First-principles data

DFT (r2SCAN) predicts that chalcopyrite AgGaSe2 in I-42d has a formation energy per atom of -0.54 eV per atom. In experiments on it, the formation enthalpy is -239.4 kJ/mol, or -0.6203 eV/atom (298 K, EMF).
r2SCAN0 predicts that Tl3AsSe3 in R3m has a formation energy per atom of -0.42 eV per atom.
PBE+D3 gives kagome-staircase Ni3V2O8 (remark: D3 may have made this false) a formation energy per atom of -1.59 eV per atom.
r2SCANh gives columbite NiNb2O6 a formation energy per atom of -2.64 eV per atom.
PBE+D3 predicts that beta-Ga2O3 in C2/m has a formation energy per atom of -1.90 eV per atom. Measurements on it find a formation enthalpy of -1089.1 kJ/mol (β, monoclinic).
optB88-vdW predicts that PtSe2 in P-3m1, no. 164 has a formation energy per atom of -0.38 eV per atom.
DFT (r2SCAN) predicts that Pt2B in P63/mmc, no. 194 has a formation energy per atom of -0.19 eV per atom.
vdW-DF3-opt2 gives RhGa3 in P42/mnm, no. 136 a formation energy per atom of -0.39 eV per atom. In the lab, it shows a formation enthalpy of -179 kJ/mol, or -0.465 eV per atom (by direct synthesis calorimetry).
vdW-DF3-opt2 predicts that SmRh2 in Fd-3m has a formation energy per atom of -0.71 eV per atom. As measured, SmRh2 (Fd-3m) has a formation enthalpy of -196.5 kJ/mol (direct synthesis calorimetry at 1273 K).
optB88-vdW gives chalcopyrite CdGeAs2 in I-42d a formation energy per atom of -0.08 eV per atom. Experiment gives CdGeAs2 (I-42d) a formation enthalpy of -64.8 kJ/mol, or -0.168 eV/atom.
r2SCAN, corrected for spin-orbit coupling predicts that Heusler Co2TiSn in Fm-3m has a formation energy per atom of -0.37 eV per atom. When it is measured, the formation enthalpy is -0.398 eV/atom (powder, 298 K, high-temperature direct synthesis calorimetry).
revPBE gives GdB6 in Pm-3m, no. 221 a formation energy per atom of -0.46 eV per atom.